First-principles data

DFT-PBEsol gives BCSc6Sn2 [Fm-3m, No. 225] a V/N of 18.8 Å³ per atom. PET-MAD-S 1.6+D3(BJ) (machine-learned potential) predicts that KBiO2 [C2/c] has a V/N of 18.5 Å³ per atom. In experiments on KBiO2 (C2/c), the volume is 18.92 Å³/atom (diffraction). DFT-HSE06 gives intermetallic CuPtAl2 [Cmmm, No. 65] an enthalpy of formation of -0.71 eV per atom. Stillinger-Weber (force field) gives ordered ZnSe0.2Te0.8 [R3m, No. 160] a shear modulus (VRH average) of 24.29 GPa, a modulus of elasticity (Hill average) of 64.33 GPa, a single-crystal elastic constant C11 of 96.08 GPa, a single-crystal elastic constant C12 of 46.28 GPa, a single-crystal elastic constant C13 of 41.54 GPa and a single-crystal elastic constant C33 of 97.53 GPa. DFT-r2SCAN predicts that ordered Cs0.5K0.5NaTe [P4mm, No. 99] (+1.2% (110) biaxial strain) has a V/N of 38.9 Å³ per atom. SOGGA gives Ag2HgSe2SnTe2 [Fmm2, No. 42] an electronic density of states near the Fermi level (within about 0.4 eV) of 0.160 states/eV per atom. DFT-r2SCAN gives intermetallic LiAgCu [Imm2, No. 44] a V/N of 14.2 Å³ per atom. PET-MAD-S 1.6 (machine-learned potential) gives intermetallic Zr3Ga5 [Pmmm, No. 47] a wavenumber of the lowest-lying optical phonon at the Brillouin zone centre (negative if imaginary) of 83.60 1/cm. DFT-PBEsol gives chalcopyrite AgGaSe2 [I-42d] an enthalpy of formation of -0.41 eV per atom. As measured, it has a formation enthalpy of -239.4 kJ/mol (298 K, EMF). PET-OMat-S (machine-learned potential) gives ordered MgS0.2Se0.8 [Immm, No. 71] (uniaxial strain ∥ [010]: +2.4%) a V/N of 20.5 Å³ per atom. RPA@r2SCAN predicts that CaZnO2 (calcium zinc oxide) [P4/mmm, No. 123] has an enthalpy of formation of -2.22 eV per atom. DFT-r2SCAN predicts that Ga6N2P2SbAs [P1] has an electronic density of states near the Fermi level (within about 0.4 eV) of 0.044 states/eV per atom. DFT-HSE06 gives ordered Mg0.5Cd0.25Zn0.25O [I-42m, No. 121] (+2.4% biaxial strain in (001), no Poisson relaxation) a theoretical band-gap energy of 2.87 eV. PET-MAD-S 1.6+D3(BJ) (machine-learned potential) predicts that La4Ge2Br3Cl [Cm] has a wavenumber of the lowest-lying optical phonon at the Brillouin zone centre (negative if imaginary) of 65.72 1/cm. OFR2 predicts that LaNiAs (lanthanum nickel arsenide) [I41md, No. 109] has an electronic density of states near the Fermi level (within about 0.2 eV) of 0.518 states/eV per atom. DFT-PBEsol gives Ba2ScAuO4 (barium scandium gold oxide) [P4/mmm, No. 123] a directionally averaged hole effective mass (harmonic mean) of 0.919 m_0, a shear modulus (VRH average) of 34.24 GPa, a modulus of elasticity (Hill average) of 91.95 GPa, a single-crystal elastic constant C11 of 174.6 GPa and a single-crystal elastic constant C12 of 52.77 GPa. GAM predicts that ZnCrO3 (zinc chromium oxide) [R-3, No. 148] has a magnetic moment per atom of 0.40 Bohr magnetons per atom. DFT-r2SCAN predicts that La3YO (lanthanum yttrium oxide) [Pm-3m, No. 221] (under an applied pressure of 1 GPa) has a V/N of 27.5 Å³ per atom. r2SCAN+D3(BJ) predicts that InGa3Se4I4 [P1] has an average bond length from In to its 4 closest atoms of 2.652 angstrom. DFT-HSE06 gives SnGe5C2 [R3m] a theoretical band-gap energy of 0.00 eV. revTPSS gives Nb2Ru [I4/mmm] an enthalpy of formation of -0.19 eV per atom. DFT (LDA) predicts that ordered MgZn2Sb0.5As1.5 [Cm, No. 8] has an electronic density of states near the Fermi level (within about 0.4 eV) of 0.128 states/eV per atom. DFT-PBEsol gives Y4ZrSc3P4 [C2/m] an electronic density of states near the Fermi level (within about 0.4 eV) of 1.030 states/eV per atom, a shear modulus (VRH average) of 62.76 GPa, a modulus of elasticity (Hill average) of 154.2 GPa, a maximum phonon frequency at Γ (simulation cell) of 288.6 1/cm, a ΔE_mix vs. I4/mmm YScP and I4/mmm YZrP of 2.870 meV per atom and a Hill-averaged Poisson ratio of 0.229. DFT-PBEsol predicts that InCuS2 [P3m1] (on the lattice of YCuS2) has a wavenumber of the lowest-lying optical phonon at the Brillouin zone centre (negative if imaginary) of 65.34 1/cm.